Formula  Symmetry  Case  Theory  Remark  Result  lab value
Al₂Cu  P3̄m1, no. 164  +3% biaxial strain parallel to (112̄0)  WC  -  computed bandgap energy 0.00 eV  unstrained Al2Cu (Al2Cu type, I4/mcm): band gap 0 eV (a metal, no gap)
VMoSe₂Te₂  P3m1, no. 156  -  PBE+D3(BJ)  -  maximum site-projected spin moment 0.806 Bohr magnetons  -
ordered In₀.₅Al₀.₅Bi  R3̄m, no. 166  keeping the InAlSb₂ lattice  DFT-PBE  -  N(E) within ~0.2 eV of E_F 0.514 states/eV per atom; mean carrier speed at the Fermi energy 9.338 10⁵ m/s  -
BaCaSn2O6  P4/mmm  -  DFT-r2SCAN  -  V/N 13.6 Å^3/atom  -
AcH₂  Fm3̄m, no. 225  uniaxial strain ε = -2.25% along [111]  SevenNet-l3i5 (machine-learned potential)  -  lowest q = 0 optical phonon frequency ν_opt (minus sign if imaginary) 714.2 1/cm  -
WMoS2Se2  P3m1  +1.5% biaxial strain in the (0001) plane  GFN1-xTB (tight binding)  -  V/N 18.8 Å^3/atom  -
ordered CdS₀.₅Se₀.₅  P4/nmm, no. 129  -  r²SCAN+rVV10  without LO-TO splitting  highest phonon wavenumber at q = 0 (without LO–TO splitting) 267 1/cm  -
ordered MoSe₀.₂₅Te₁.₇₅  P3m1, no. 156  -  rev-vdW-DF2  -  cell length a 3.505 Å; c-axis lattice parameter 27.88 Å; mass density 7.589 g/cm3; ⟨d_NN⟩ 2.702 Å  -
InS  I4/mcm, no. 140  uniaxial strain ε = +1.5% along [001]  DFT-PBE  -  V/N 26.5 Å^3/atom  unstrained InS (Pnnm): volume 23.29 Å³/atom (diffraction)
B2 TiCo  Pm-3m  -  DFT-PBEsol  doubtful  spin polarisation of the electronic states near the Fermi level 12.64 %  -
Mg2SSe  F-43m  -  DFT-HSE06  -  computed bandgap energy 3.83 eV  -
ordered TiSi₀.₅Ge₁.₅  C222₁, no. 20  -  revPBE  doubtful: it includes the strain energy of another functional's geometry  heat of formation -0.41 eV per atom  -
ordered GaAs₀.₂₅Sb₀.₇₅  R3m, no. 160  +1.5% biaxial strain parallel to (0001)  DFT-PBEsol  -  V/N 27.7 Å^3/atom  -
Rb₂Se₃  Cmc2₁, no. 36  -2.25% [010] uniaxial strain, lateral dimensions fixed  DFT-PBEsol  doubtful  directional harmonic mean hole mass ⟨1/m_h*⟩⁻¹ 1.267 m_0  -
ordered ZnS₀.₅Se₀.₅  P4̄m2, no. 115  -  WC  -  electron effective mass 0.12 m_0  -
ordered CoGe₀.₂₅Si₀.₇₅  P2₁, no. 4  +1.5% [001] uniaxial strain, lateral dimensions fixed  DFT-PBEsol  -  strain-induced change in total energy 2.664 meV per atom; uniaxial normal stress (compression negative) 5.386 GPa  -
FeIr₆Au  P4/mmm, no. 123  -  SCAN  -  magnetic moment per atom 0.46 Bohr magnetons per atom  -
Ba₂ZrPbO₆  Fm3̄m, no. 225  -  DFT-PBE  -  Poisson's ratio (Voigt–Reuss–Hill average) 0.255; polycrystalline longitudinal sound velocity 5.648 km s⁻¹; isotropic aggregate V_S 3.239 km s⁻¹; Debye temperature from elastic wave velocities 427.3 K  -
ZrSiO₄  P4/nbm, no. 125  strained +3% in shear between [100] and [001]  MACE-MPA-0+D3(BJ) (machine-learned potential)  -  strain-induced change in total energy 2.593 meV per atom; τ_shear 2.782 GPa  -
ZnNiC2O6  R-3  -  PET-OMat-S (machine-learned potential)  -  Hill-averaged shear modulus G_H 60.40 GPa; E_VRH 155.4 GPa; elastic modulus C11 259.0 GPa; elastic modulus C12 91.95 GPa; elastic modulus C13 68.74 GPa; elastic modulus C33 155.1 GPa  -
ZnGaAlO₄  Imma, no. 74  +3% biaxial strain parallel to (100)  DFT (LDA)  -  V/N 10.1 Å^3/atom  -
ordered CdSe₀.₅Te₀.₅  P3m1, no. 156  -  GW (G0W0@PBE)  -  computed lowest direct band-gap energy E_dir 0.943 eV  -
Mn3GaP  Pm-3m  -  SevenNet-l3i5 (machine-learned potential)  not the ground state  bulk modulus B_0 39 GPa  -
SiPdGe  P4/nmm  -  DFT-PBE  -  N(E) within ~0.2 eV of E_F 0.460 states/eV per atom; intraband plasma frequency ω_p (isotropic average) 7.518 eV; basal-plane Drude plasma energy ħω_p 7.430 eV; intraband plasma frequency ω_p (E ∥ c) 7.691 eV; (ρλ)_avg over directions 8.152 10⁻¹⁶ Ω m²; ab-plane ρ × λ 8.436 10⁻¹⁶ Ω m²  -
Hf₂Zr₂TiN₅  R3̄m, no. 166  -1% biaxial strain parallel to (0001)  DFT-PBEsol  -  V/N 11.0 Å^3/atom  -
FeCo₂Ni₄Au  Pmm2, no. 25  -  vdW-DF2  -  magnetic moment per atom 1.02 Bohr magnetons per atom  -
ZrN  P6₃/mmc, no. 194  strained +2.25% in shear between [112̄0] and [0001]  DFT-PBE  doubtful  mean carrier speed at the Fermi energy 4.640 10⁵ m/s  -
ordered Cd₀.₅Zn₀.₅O  P4̄m2, no. 115  strained +1.5% in shear between [110] and [001]  WC  -  lowest q = 0 optical phonon frequency ν_opt (minus sign if imaginary) 95.75 1/cm  -
Zr4Se3S5  Cm  -  PBE+D3(BJ)  -  electron effective mass 0.51 m_0  -
Sr3Ir2O7  C2/m  -  DFT-PBE  doubtful  N(E) within ~0.4 eV of E_F 0.525 states/eV per atom  -
zinc-blende GaBi  -  -  DFT-r2SCAN  -  heat of formation -0.02 eV per atom  -
TaNbAsP  Cm, no. 8  uniaxial strain ε = -2.4% along [010]  SevenNet-l3i5 (machine-learned potential)  -  strain-induced change in total energy 6.057 meV per atom; uniaxial normal stress (compression negative) -4.746 GPa  -